Calculated properties

Task: estimate the r²SCANh result for Zn16MoSi15N32 (P1).
Answer: V/N 10.4 A^3/atom

Q: What does r2SCAN give for Cu5AuGa2Al4O12 (P2/m)?
A: The V/N is 10.4 A^3/atom.

Q: What does r²SCAN+rVV10 give for K4Ge2Te (Fd-3m)?
A: The V/N is 41.2 A^3/atom.

Q: What does revTPSS give for Ru8TiGe3Si4 (Pm-3m)?
A: The V/N is 12.9 A^3/atom.

Task: estimate the r2SCAN result for In2MgN2 (P63/mmc).
Answer: V/N 14.5 A^3/atom

Q: What does r2SCAN give for Zr4CsN5 (R-3m)?
A: The V/N is 14.2 A^3/atom.

Q: What does r2SCAN give for Nb4Sr5O15 (P-3c1)?
A: The V/N is 13.3 A^3/atom.
In the lab, it shows a volume of 13.30 Å³/atom (293 K, diffraction).

Task: estimate the r2SCAN result for La4O4TeSe (P-3m1).
Answer: V/N 21.7 A^3/atom

Q: What does LDA give for AgBi2Te4 (R-3m)?
A: The V/N is 29.3 A^3/atom.

Q: What does r2SCAN give for IrOs3TaZrSc2 (Pmm2)?
A: The V/N is 16.6 A^3/atom.

Task: estimate the r2SCAN result for Mo3W2Pd2N3 (P3m1).
Answer: V/N 12.2 A^3/atom

Q: What does r²SCAN+rVV10 give for MoTaSn2Be4Ag8Te16 (P1)?
A: The V/N is 29.3 A^3/atom.